{"compound": "Ca3Al2Si3O12", "space_group": "Ia-3d", "method": "r2SCANh", "static dielectric constant κ": 8.4, "lab value": "static permittivity = 7.6 (grossularite garnet)"}
{"compound": "K2Mo3O10", "space_group": "C2/c", "method": "RPBE", "remark": "it relaxed far from the starting structure", "static dielectric constant κ": 12.1, "lab value": "static permittivity = 5.6 (ceramic, microwave frequency, sintered at 520 °C)"}
{"compound": "BeAlSiO4(OH)", "space_group": "No. 14", "method": "revPBE", "static dielectric constant κ": 7.1, "lab value": "static permittivity = 6.64 (a mean over directions, by parallel-plate capacitance, on a single crystal)"}
{"compound": "Ba3V4O13", "space_group": "No. 15", "method": "r2SCANh", "static dielectric constant κ": 9.6, "lab value": "static permittivity = 9.6 (polycrystal, microwave dielectric measurement)"}
{"compound": "rock-salt BaS", "space_group": "Fm-3m", "method": "DFT-PBE", "static dielectric constant κ": 15.3, "lab value": "static permittivity = 11.3"}
{"compound": "CoTiO3", "space_group": "R-3", "method": "BLYP", "static dielectric constant κ": 32.4, "lab value": "static permittivity = 19.5 (ceramic, at microwave frequency)"}
{"compound": "BaCuB2O5", "space_group": "No. 5", "method": "revPBE", "static dielectric constant κ": 10.8, "lab value": "static permittivity = 7.3 (ceramic, microwave frequency)"}
{"compound": "cadmium germanium diphosphide chalcopyrite", "method": "RPBE", "static dielectric constant κ": 15.8, "lab value": "static permittivity = 12.02 (chalcopyrite)"}
{"compound": "Sr2YNbO6 (strontium yttrium niobate)", "space_group": "No. 14", "method": "PBE0", "static dielectric constant κ": 31.6, "lab value": "static permittivity = 32 (ceramic, microwave frequency)"}
{"compound": "Dy-211 (BaDy2CuO5)", "method": "r2SCAN+D3, with PBEsol+U's ε∞", "static dielectric constant κ": 17.7, "lab value": "static permittivity = 14.9 (ceramic, microwave frequency)"}
{"compound": "BiMn2O5", "space_group": "Pbam", "method": "RPBE", "static dielectric constant κ": 32.4}
{"compound": "thortveitite-type dimanganese diphosphate", "method": "r2SCAN+D4, with HSE06's ε∞", "static dielectric constant κ": 9.2, "lab value": "static permittivity = 7.34 (ceramic, microwave frequency)"}
{"compound": "CaF2 (calcium difluoride)", "space_group": "No. 225", "method": "PBE0", "static dielectric constant κ": 7.6, "lab value": "static permittivity = 6.79 (fluorite, at radio frequencies)"}
{"compound": "ZnTa2O6", "space_group": "P42/mnm", "method": "RPBE", "static dielectric constant κ": 56.0, "lab value": "ZnTa2O6 (Pbcn): static permittivity = 38 (ceramic, microwave frequency)"}
{"compound": "columbite cobalt(II) niobate", "method": "PBE0", "static dielectric constant κ": 24.0, "lab value": "static permittivity = 22 (ceramic, at 6.7 GHz)"}
{"compound": "alpha-lithium zinc orthophosphate", "method": "PBE+D3", "static dielectric constant κ": 6.0}
{"compound": "beta-gallium monosulfide", "method": "r2SCAN+D4", "static dielectric constant κ": 8.0, "lab value": "static permittivity = 8.63 (average over crystal directions)"}
{"compound": "LiAl(PO4)(OH)", "space_group": "P-1", "method": "DFT-PBE", "static dielectric constant κ": 7.6}
{"compound": "LiNb3O8 (lithium triniobate)", "space_group": "No. 14", "method": "revPBE", "static dielectric constant κ": 39.3, "lab value": "static permittivity = 34 (ceramic, at microwave frequency)"}
{"compound": "LiMnPO4 (lithium manganese(II) phosphate)", "space_group": "No. 62", "method": "DFT-PBEsol", "static dielectric constant κ": 10.3}
{"compound": "β-lithium metagallate", "method": "revPBE", "static dielectric constant κ": 7.5, "lab value": "static permittivity = 8.5 (for longitudinal-wave transducer element)"}
{"compound": "samarium monoaluminate perovskite", "method": "RPBE", "static dielectric constant κ": 21.4, "lab value": "static permittivity = 20 (perovskite, ceramic, at microwave frequency)"}
{"compound": "Ba2GdNbO6", "space_group": "I4/m", "method": "r2SCAN+rVV10, with HSE06's ε∞", "static dielectric constant κ": 41.6, "lab value": "static permittivity = 40 (Hakki-Coleman resonator)"}
{"compound": "SmScO3 (samarium scandium oxide)", "space_group": "No. 62", "method": "DFT-PBEsol", "static dielectric constant κ": 25.0, "lab value": "static permittivity = 24 (capacitance at room temperature)"}